{"formula": "Cu2Ga2SeTe3", "sg": "C2", "case": "(001)-plane biaxial strain: -1.2%", "xc": "PBEsol", "atomic volume [Å³ per atom]": 25.0}
{"formula": "CrAlH6", "sg": "R-3", "xc": "HSE03", "largest local magnetic moment (spin contribution) [μ_B]": 2.415}
{"formula": "sulphur", "sg": "Cmcm", "case": "at p = 6 GPa", "xc": "HSE06+D3", "calculated energy gap [eV]": 1.23, "lab value": "S (Fddd) at ambient pressure: band gap = 2.65 eV (direct)"}
{"formula": "YAg2Si2", "sg": "I4/mmm", "xc": "PET-OMat-S (machine-learned potential)", "minimum optical phonon frequency ω_min at the Γ point (imaginary modes negative) [cm-1]": 86.26}
{"formula": "Mo2NiSi2", "sg": "P4/mbm", "xc": "r2SCAN", "ρ [g/cm3]": 7.694, "average nearest-neighbor distance ⟨dNN⟩ [angstrom]": 2.367, "unit cell dimension a [angstrom]": 5.956, "unit-cell parameter c [angstrom]": 3.733, "average Mo-site bond length (15 nearest neighbors) [angstrom]": 2.826}
{"formula": "Zr3SnO", "sg": "Pm-3m", "xc": "PBEsol+U", "calculated energy gap [eV]": 0.00}
{"formula": "VNi5", "sg": "P-1", "xc": "PBEsol", "atomic volume [Å³ per atom]": 10.6}
{"formula": "cubic boron monoarsenide", "sg": "F-43m", "xc": "GFN1-xTB (tight binding)", "remark": "without LO-TO splitting", "top zone-centre optical mode [cm-1]": 703, "lab value": "highest zone-centre phonon = 698 cm⁻¹ (zinc blende, single crystal, 294 K, Raman spectroscopy)"}
{"formula": "Nb2Mo2CN2", "sg": "Imm2", "xc": "vdW-DF2", "heat of formation [eV atom⁻¹]": -0.47}
{"formula": "MgZn4S4Te", "sg": "R3m", "xc": "B1WC", "calculated Eg^dir [eV]": 1.286}
{"formula": "CdAl4As4S", "sg": "R3m", "case": "(10-10)-plane biaxial strain: +1%", "xc": "HSE06", "calculated Eg^dir [eV]": 2.245}
{"formula": "Sc2Se3", "sg": "P-3m1", "xc": "r²SCAN+rVV10", "calculated energy gap [eV]": 1.46, "lab value": "Sc2Se3 (Fddd): band gap = 2.13 eV"}
{"formula": "YCoH6", "sg": "R-3m", "xc": "r2SCAN", "atomic volume [Å³ per atom]": 7.3}
{"formula": "MgZn4Se3Te2", "sg": "R3m", "case": "(0001)-plane biaxial strain: +2%", "xc": "RS-DDH+SOC", "calculated energy gap [eV]": 1.34}
{"formula": "YRhCoP2", "sg": "I-4m2", "xc": "HSE06", "remark": "not the ground state", "heat of formation [eV atom⁻¹]": -1.20}
{"formula": "Cd2PbS2Te", "sg": "I-4m2", "xc": "PBEsol", "heat of formation [eV atom⁻¹]": -0.39}
{"formula": "CdZn7Se2Te6", "sg": "Pmm2", "case": "(010)-plane biaxial strain: +1.6%", "xc": "r2SCAN", "minimum optical phonon frequency ω_min at the Γ point (imaginary modes negative) [cm-1]": 32.97, "average ε∞": 7.602, "polarization-averaged long-wavelength refractive index": 2.757}
{"formula": "TaVAl", "sg": "Imma", "xc": "r²SCAN+SOC", "atomic volume [Å³ per atom]": 15.4}
{"formula": "Lu3AgGa2", "sg": "P4/mmm", "xc": "PET-OMat-S (machine-learned potential)", "remark": "doubtful: it relaxed to a cell whose proportions differ from the given one's by over 8%", "heat of formation [eV atom⁻¹]": -0.47}
{"formula": "AcLuS3", "sg": "Cmcm", "xc": "PBEsol", "remark": "doubtful", "average ε∞": 7.212, "polarization-averaged long-wavelength refractive index": 2.686}
{"formula": "LaPdGeP", "sg": "P4/nmm", "xc": "MACE-MPA-0 (machine-learned potential)", "heat of formation [eV atom⁻¹]": -0.99}
{"formula": "wurtzite Si0.5Ge0.5", "sg": "P6_3mc", "case": "at p = 1.5 GPa", "xc": "r2SCAN", "unit cell dimension a [angstrom]": 3.881, "unit-cell parameter c [angstrom]": 6.415, "ρ [g/cm3]": 3.997, "average nearest-neighbor distance ⟨dNN⟩ [angstrom]": 2.382, "minimum first-shell distance around Si [angstrom]": 2.382, "longest Si bond length in the first coordination shell [angstrom]": 2.399}
{"formula": "calcium sulphide", "sg": "P6_3/mmc", "case": "under uniaxial strain of +1% in the [11-20] direction, other dimensions fixed", "xc": "HSE06", "calculated energy gap [eV]": 3.64, "lab value": "unstrained CaS (phase not stated): band gap = 4.43 eV (2 K, indirect, X-Γ)"}
{"formula": "MgPdZn2", "sg": "P4/mmm", "xc": "PBEsol", "remark": "without LO-TO splitting", "top zone-centre optical mode [cm-1]": 293}
{"formula": "W4CuAl3", "sg": "P3m1", "xc": "r2SCAN", "atomic volume [Å³ per atom]": 15.2}
{"formula": "VWCN", "sg": "P3m1", "case": "under uniaxial strain of +1.6% in the [11-20] direction, other dimensions fixed", "xc": "r2SCAN", "calculated energy gap [eV]": 0.00}
{"formula": "Ta2MoN3", "sg": "R32", "case": "[0001] axis strained uniaxially by +2%", "xc": "PBEsol", "minimum optical phonon frequency ω_min at the Γ point (imaginary modes negative) [cm-1]": 198.0}
{"formula": "CuAl2-type Ta2Ni", "case": "(100)-plane biaxial strain: -2%", "xc": "EAM (force field)", "atomic volume [Å³ per atom]": 15.2, "lab value": "unstrained Ta2Ni (I4/mcm): volume = 15.55 Å³/atom (diffraction)"}
{"formula": "CdBeZn2O4", "sg": "I-42m", "xc": "SevenNet-l3i5 (machine-learned potential)", "incompressibility [GPa]": 136}
{"formula": "K2GeBr4", "sg": "C2/m", "case": "+1% (001) biaxial strain, out-of-plane dimension fixed", "xc": "r2SCAN", "minimum optical phonon frequency ω_min at the Γ point (imaginary modes negative) [cm-1]": -78.20, "average ε∞": 3.675, "polarization-averaged long-wavelength refractive index": 1.917}
{"formula": "molybdenum diarsenide", "sg": "C2/m", "case": "C2/m starting geometry", "xc": "PET-OMAD-S (machine-learned potential)", "atomic volume [Å³ per atom]": 16.5, "lab value": "MoAs2 (C2): volume = 16.77 Å³/atom (diffraction)"}
{"formula": "In3As2N", "sg": "Cmc2_1", "xc": "MACE-MPA-0 (machine-learned potential)", "heat of formation [eV atom⁻¹]": -0.11}